According to PBEsol, Zn₅Tl₂S₈ [No. 119] has an elastic Debye temperature θD of 266.9 K.

At the PBEsol level, CsLiMnTe₂ [No. 119] (biaxially strained by -0.8% in the (001) plane) (remark: not the ground state) shows a lowest ω_opt(Γ) (< 0 if imaginary) of 53.82 1/cm.

At the PBEsol level, PbMgSSe [No. 115] (at the lattice parameters of CdMgSSe) shows a lowest ω_opt(Γ) (< 0 if imaginary) of -87.17 1/cm.

At the r2SCAN level, TiNbAu [No. 129] (+2.4% axial strain in the [100] direction) shows a density of states within about 0.2 eV of the Fermi energy of 0.866 states/eV per atom, a strain energy per atom of 3.531 meV per atom and a longitudinal stress in uniaxial tension (+) or compression (−) of 3.015 GPa.

At the PET-OMat-S (machine-learned potential) level, LaPt₃Al₂ [No. 191] shows a formation energy per atom of -1.1 eV/atom.

According to LDA, Te₂AsPSe [No. 12] has an atomic volume of 25 A^3/atom.

At the HSE06 level, MgMnCo₂ [No. 123] ((001) in-plane biaxial strain of -2.25%, no out-of-plane cell relaxation) (remark: doubtful: it relaxed to a cell whose proportions differ from the given one's by over 8%) shows a calculated bandgap energy of 0.0 eV.

According to HSE06, Rb₄AuHCl₂ [No. 10] has a lowest ω_opt(Γ) (< 0 if imaginary) of 29.51 1/cm.

At the LDA level, CdHg₂Zn₂Te₅ [No. 160] shows a formation energy per atom of -0.3 eV/atom.

According to r2SCAN, K₂MgGeSe₄ [No. 121] ((110) in-plane biaxial strain of +3.6%, no out-of-plane cell relaxation) has a lowest ω_opt(Γ) (< 0 if imaginary) of 64.61 1/cm, a relative permittivity εr (electronic contribution, averaged over directions) of 4.484 and a static refractive index n(0) averaged over directions of 2.118.

According to r2SCAN, Be₃Zn₂Se₅ [No. 160] (at the lattice parameters of Be₃Zn₂S₅) has an average nearest-neighbor distance of 2.171 Å and a mean distance between the selenium site and the 4 closest atoms of 2.208 Å.

According to HSEsol, 2H-Ag (biaxially strained by +2% in the (112̄0) plane) has a calculated bandgap energy of 0.0 eV. In experiments on unstrained Ag (Fm-3m), the band gap is 0 eV (a metal, no gap).

According to LDA, Nb₂BAs [No. 194] has an atomic volume of 14 A^3/atom.

According to HSE06+BSE, Ca3Al2GaSi2NbO14 [C2] has an electron–hole binding energy of the lowest direct excitonic state of 1.518 eV, an E_opt (first bright exciton) of 4.050 eV and a 589 nm refractive index with excitonic contributions included of 1.895.

At the r2SCAN level, TiAg₂Ga [No. 194] shows a formation energy per atom of 0.1 eV/atom.

According to PBEsol, Al₂AsPSe₆Te₂ [No. 1] (at the lattice parameters of Ga₂AsPSe₆Te₂) has an average nearest-neighbor distance of 2.376 Å and a mean distance between the aluminum site and the 4 closest atoms of 2.476 Å.

According to r2SCAN, ZnS [No. 156] (biaxially strained by -1% in the (112̄0) plane) (remark: without LO-TO splitting) has an ω_max(Γ) of 347 1/cm. As measured, unstrained ZnS (F-43m) has a highest zone-centre phonon of 277.5 cm⁻¹ (16 K, Raman scattering).

According to r2SCAN, Ga₃AlSbP₃ [No. 6] has an atomic volume of 22 A^3/atom.

At the PBEsol level, CeAu₂Cd [No. 225] shows a formation energy per atom of -0.5 eV/atom.

According to r2SCAN, Na₂LiTaS₄ [No. 111] (+2% axial strain in the [100] direction) has a lowest ω_opt(Γ) (< 0 if imaginary) of 46.34 1/cm.

According to PBE0, Cu₂GaBSe₄ [No. 82] has a calculated bandgap energy of 2.7 eV.

At the PBEsol level, Pb₂Cd₂SSe₃ [No. 6] shows an atomic volume of 25 A^3/atom.

At the rSCAN level, CoNiTe₄ [No. 14] (remark: doubtful: it includes the strain energy of another functional's geometry) shows a mixing enthalpy with respect to Pa3̄ NiTe₂ and Pa3̄ CoTe₂ of -3.770 meV per atom.

At the PBEsol0 level, ZnPbP₂ [No. 122] shows a calculated lowest direct bandgap of 1.018 eV.

At the PBEsol level, Ca₄Nb₂S₉ [No. 176] shows a calculated lowest direct bandgap of 1.571 eV.

At the HSE06 level, Mg₂Cd₃SeTe₄ [No. 160] (biaxially strained by +2.4% in the (101̄0) plane) shows a c-axis lattice parameter of 56.92 Å, a theoretical density of 4.743 g cm⁻³, an average nearest-neighbor distance of 2.768 Å, a shortest center-to-vertex distance in the Cd coordination polyhedron of 2.735 Å, a maximum first-shell bond length around cadmium of 2.873 Å and a perpendicular strain ε⊥ along the (101̄0) normal of -2.245 %.

At the r2SCAN level, dolomite (CaMgC₂O₆) (+1% axial strain in the [0001] direction) shows a mean lateral strain ε_lat of -0.218 %.

According to PET-OMAD-S (machine-learned potential), LaMo₂Si₂C [No. 123] has an atomic volume of 16 A^3/atom.

According to r2SCAN, In₅N₂PAs₂ [No. 160] (biaxially strained by +2.4% in the (0001) plane) has a calculated bandgap energy of 0.0 eV.

According to r2SCAN, SrMg₂As₂ [No. 139] has an atomic volume of 24 A^3/atom.

According to HSE06, TiNbNi₂Zn₂ [No. 164] (+1% axial strain in the [11̄00] direction) has a density of states within about 0.2 eV of the Fermi energy of 0.360 states/eV per atom, a strain energy per atom of 0.870 meV per atom and a longitudinal stress in uniaxial tension (+) or compression (−) of 2.087 GPa.

At the r2SCAN level, Rh₂MgIn [No. 123] (remark: without LO-TO splitting) shows an ω_max(Γ) of 310 1/cm.